At the r2SCAN+rVV10 level, Ti4CO2 (P-3m1, no. 164) shows a volume of 11.1 Å³ per atom. At the r2SCAN level, CaZnHf2N4 (C2/m) shows a volume of 12.7 Å³ per atom. According to r2SCAN, Mg2ZnO3 (P-3m1, no. 164) has a volume of 9.4 Å³ per atom. At the r2SCAN level, HfO2 (P321, no. 150) shows a volume of 12.3 Å³ per atom. Measurements on HfO2 (P21/c) find a volume of 11.53 Å³/atom (diffraction). According to r2SCAN+rVV10, GaTe3Cl4 (P1, no. 1) has a volume of 32.2 Å³ per atom. At the r2SCAN+rVV10 level, CaV2O6 (Cmce, no. 64) shows a volume of 13.8 Å³ per atom. According to r2SCAN, CrV(PO4)N (C2, no. 5) has a volume of 10.9 Å³ per atom. At the r2SCAN level, Zn2HfGeO6 (C2/m, no. 12) shows a volume of 12.3 Å³ per atom. At the r2SCAN+rVV10 level, ScIrS3 (P2_1/m, no. 11) shows a volume of 18.4 Å³ per atom. According to r2SCAN+U+rVV10, Fe2OCl4 (Cmc21) has a volume of 21.7 Å³ per atom. According to r2SCAN, Li2IrSe6 (P2_1/c, no. 14) (ISPIN = 1) has a volume of 20.3 Å³ per atom. At the r2SCAN level, Na4WO5 (P-1, no. 2) shows a volume of 11.8 Å³ per atom. According to r2SCAN, SrScO (P2/m, no. 10) has a volume of 26.7 Å³ per atom. According to r2SCAN+rVV10, Ca7Pm5Tl2Sn2N4 (P2/m, no. 10) has a volume of 23.7 Å³ per atom. At the r2SCAN+rVV10 level, Pt3InAs5 (P21/c) shows a volume of 18.7 Å³ per atom. According to r2SCAN, KNa2LiGe2Si2 (Pnma, no. 62) has a volume of 24.8 Å³ per atom. According to r2SCAN+rVV10, Bi2PdHfO6 (Pc, no. 7) has a volume of 14.1 Å³ per atom. According to r2SCAN, Ru6Si (P2_1/m, no. 11) has a volume of 13.3 Å³ per atom. According to r2SCAN, Y3Fe4Rh2Ge2Si4 (I4/mmm) has a volume of 16.3 Å³ per atom. At the r2SCAN+rVV10 level, HfWO5 (P-1, no. 2) shows a volume of 12.0 Å³ per atom. At the r2SCAN level, LuGaO (R-3m, no. 166) shows a volume of 16.9 Å³ per atom. At the r2SCAN level, MgPtMoO6 (Pna21) shows a volume of 11.1 Å³ per atom. According to r2SCAN, Pt4Ge5 (P2_1/m, no. 11) has a volume of 17.2 Å³ per atom. At the r2SCAN+rVV10 level, HfZrSnO5 (P21/c) shows a volume of 13.0 Å³ per atom.